First-principles data

Compound, Space group, System, Functional, Remark, Result, measured
calcium bismuth fluoride (Ca₂BiF₂), #139, (102) facet, r2SCAN meta-GGA, -, surface energy 0.57 J/m2, -
titanium niobium carbide (TiNb₄C₄), #12, (31-2) facet, r2SCAN meta-GGA, "on (31−2), next to Nb", barrier to splitting gaseous NH3 in r2SCAN 0.08 eV; barrier to splitting adsorbed NH3 in r2SCAN 1.04 eV; transition-state energy for splitting NH3 in r2SCAN 0.083 eV; energy of NH3's fragments side by side in r2SCAN -1.66 eV, -
LaZnGeO, P4/nmm, -, r2SCAN meta-GGA, -, bulk modulus 68 GPa, -
nickel boride (Ni₅B₂), #15, "(30-1) facet, spin polarization neglected", RPBE, -, work function 4.73 eV, -
potassium phosphide (K₂P₃), #70, -, r2SCAN meta-GGA, -, density 1.97 g/cm³; energy above competing phases -36 meV/atom; cohesive energy 2.94 eV/atom, -
Gd₂PdAl₃ intermetallic, #194, -, r2SCAN meta-GGA, -, largest atomic moment 7.33 μB; magnetisation 1.51 T; size of the spin polarisation at Fermi level 36 %; lead of parallel spins over the best other order 15 meV per magnetic atom, -
CrPt2, I4/mmm, (001) surface, RPBE, -, surface energy 1.21 J/m2, -
NaCuTiS3, Pnma, -, r2SCAN meta-GGA, -, volume 18.4 Å³/atom, -
potassium zinc arsenide (K₂Zn₅As₄), #63, -, r2SCAN meta-GGA, -, density 4.96 g/cm³; energy above competing phases 2 meV/atom; cohesive energy 2.32 eV/atom, -
CaCuSn3, Cmmm, (131) surface, r2SCAN meta-GGA, -, surface energy 0.57 J/m2, -
CaVSiO5, C2/c, -, r²SCAN+U, -, energy to give off O2 4.34 eV per molecule; mass that the first step gives off as O2 3.6 %, -
CaCu₄Zn₈ intermetallic, #139, -, r²SCAN+rVV10, -, elongation of the equilibrium shape 1; flatness of the equilibrium shape 1.03; share of the equilibrium shape on its main form of face 29 %; mean surface energy of the equilibrium shape 1.412 J/m²; formation energy of a 5 nm particle -0.023 eV per atom; sphericity of the equilibrium shape 0.97, -
cobalt platinum nitride (CoPt₇N₁₆), #148, -, r2SCAN meta-GGA, -, energy of formation 0.35 eV/atom, -
CaGeN₂(110) surface, #122, -, r2SCAN meta-GGA, -, semilocal electron affinity 1.20 eV; semilocal ionisation energy 4.52 eV, -
Ga7AlO12, P-1, -, r²SCAN+rVV10, -, bulk modulus 188 GPa, -
CuGa3As2Se2, P-4m2, -, r²SCANh, -, calculated least direct gap 0.93 eV; calculated band gap with spin-orbit coupling 0.87 eV; density 5.43 g/cm³; energy above competing phases 10 meV/atom, -
ordered MgSn₀.₅Si₀.₅As₂, #82, -, r²SCAN+rVV10, -, binding energy of a hydrogen-like donor 17.0 meV; orbital radius of a hydrogen-like donor 36.7 Å; static permittivity that screens a point charge 11.5, -
copper indium iodide (CuInI₄), #82, -, r²SCAN+rVV10, -, density 5.06 g/cm³; energy above competing phases -3 meV/atom; cohesive energy 2.55 eV/atom, -
α-GeSe, #62, spin polarization neglected, r²SCAN+rVV10, -, volume 23.7 Å³/atom, GeSe (Pnma): volume = 22.57 Å³/atom (diffraction)
aluminum titanium oxide (AlTi₂O₅), #63, (110) facet, r2SCAN meta-GGA, -, ionization energy 3.86 eV, -
niobium selenide (NbSe₃), #11, -, r²SCAN+rVV10, -, shear modulus 29 GPa; Young's modulus 73 GPa, -
Magnéli phase Ti₆O₁₁(111) surface, -, slab: large, r2SCAN meta-GGA, -, adsorption energy of CO by r2SCAN -0.696 eV, -
neodymium scandium silicide (Nd₂ScSi₂), #127, (111) facet, r2SCAN meta-GGA, -, work function 3.66 eV, -
γ-Nb₄N₃(001) surface, -, -, DFT-LDA, -, surface energy 2.11 J/m2, -